DFT results

According to DFT (LDA), TaNbVN3 [P3m1] (+1% uniaxial strain along [1-100]) has a V/N of 9.8 Å³ per atom.

At the GFN1-xTB (tight binding) level, Sn5SiGe6 [P31m] (-1% biaxial strain in the (0001) plane) shows a V/N of 26.9 Å³ per atom.

According to MACE-MPA-0+D3(BJ) (machine-learned potential), trigonal In4TeSe2S [P3m1] has a V/N of 30.8 Å³ per atom.

At the CHGNet 0.3.0 (machine-learned potential) level, cubic Cr6Cu2CN [Fm-3m] (+3.6% biaxial strain in the (111) plane, other dimensions held) shows a strain energy E_s of 33.14 meV atom⁻¹ and a ⟨σ_∥⟩ (tension positive) of 12.79 GPa.

At the DFT-PBE level, CrTaO4 [I41md] (+2% biaxial strain in the (001) plane) shows a magnetic moment of 0.50 Bohr magnetons per atom.

At the LAK level, rhombohedral GaAs [R-3m] (on the lattice of GaP) shows a calculated bandgap energy of 0.61 eV. In the lab, GaAs (phase not stated) shows a band gap of 1.42 eV (approximate, undoped).

According to DFT-PBEsol, alpha-Si3N4 has a m_e* of 0.69 m₀. In experiments on Si3N4 (amorphous), the electron mass is 0.5 m_e (film, approximate value).

According to DFT-PBE, tetragonal Ba3TaTi2O9 [P4/mmm] (+2.25% shear strain between [100] and [001]) has a strain energy E_s of 2.141 meV atom⁻¹ and a σ_shear of 2.277 GPa.

At the vdW-DF-cx level, tetragonal WMoO6 [P4mm] (remark: doubtful: the gap is so narrow that the bands may be crossed or inverted) shows a calculated lowest direct band-gap energy E_dir of 0.082 eV.

According to SevenNet-0 (machine-learned potential), Mg3In2GeO8 [Cm] (remark: without LO-TO splitting) has an ω_max(Γ) of 729 cm^-1.

According to PET-MAD-S 1.6 (machine-learned potential), cubic SrTiO3 [Pm-3m] (+1.6% uniaxial strain along [110]) has a V/N of 12.0 Å³ per atom. Experiment gives unstrained SrTiO3 (Pm-3m) a volume of 11.91 Å³/atom (diffraction).

According to DFT (r2SCAN), AgAuCrO3 [C2/c] has a calculated E_g sampled on the k-grid (possibly larger than the full-zone gap, set to 0 when less than 0.1 eV) of 0.00 eV.